Computed values

r²SCAN gives the point defect Nb_Hf (site 2 of 3) in W3Hf3C4Si2 [#156] (dopant: Nb, 11.1%) a c-axis length of 17.56 angstrom.

HSE03 predicts that a two-dimensional crystal of Mo2VTaO11 [#160] (1 layer thick) has a calculated minimum vertical band gap of 2.386 eV.

PBEsol predicts that the neutral point defect V_Sr in SrGe2O5 [#2] (48-atom supercell, elemental reference states) has a defect formation energy of 10.11 eV.

N12 gives the neutral point defect V_Ni (site 1 of 2) in Ni3RuY4 [#123] (32-atom supercell, elemental reference states) (remark: doubtful: it includes the strain energy of another functional's geometry) a defect formation energy of 1.08 eV.

PBEsol gives Ni5Pt4Mn [#83] a D(E) averaged from about 0.2 eV below to about 0.2 eV above E_F of 1.418 states/eV per atom, a spin polarization ratio near the Fermi energy of -24.03 %, a shear modulus (VRH average) of 95.76 GPa, a VRH-averaged elastic modulus E of 251.9 GPa, a C11 of 346.5 GPa and a C12 of 170.3 GPa.

r2SCAN+rVV10 predicts that InNiLa3SbS6 [#1] (closely spaced dopants) (remark: not the ground state) has a cell spin magnetic moment of 4 μ_B and a maximum local spin moment of 1.404 μ_B.

PET-MAD-S 1.6 (machine-learned potential) gives the neutral point defect V_N (site 3 of 4) in AlGa3N2P2 [#1] (32-atom supercell, elemental reference states) a defect formation energy of 2.27 eV.

PET-OMat-S (machine-learned potential) gives the neutral point defect V_Ge in Hf2GeSb [#160] (28-atom supercell, elemental reference states) a defect formation energy of 2.92 eV.

PBEsol+DMFT predicts that CuFeSb [R3m] has a largest lasting magnetic moment of any d shell in the paramagnetic regime of 2.390 μ_B and a max. instantaneous d moment of 2.627 μ_B.

MACE-MPA-0 (machine-learned potential) gives the point defect S_O (site 2 of 2) in MgCa2O3 [#71] (on 1 of 15 sublattice sites) a substitutional energy of 3.45 eV.

Measurements on undoped InSr2SbO6 (P21/c) find a band gap of 4.2 eV (powder, diffuse reflectance). r²SCAN predicts that the neutral point defect V_Sr in InSr2SbO6 [#12] (simulation box of 30 atoms) has a calculated largest gap near E_F of 2.382 eV and a calculated E_gap (HOMO-LUMO) of 0.000 eV.

HSE06 predicts that the neutral point defect Ga_Sb (site 1 of 4) in AlGa2Sb3 [#25] (simulation box of 24 atoms) (remark: doubtful) has a cell spin magnetic moment of 0.500 μ_B and a maximum local spin moment of 0.068 μ_B.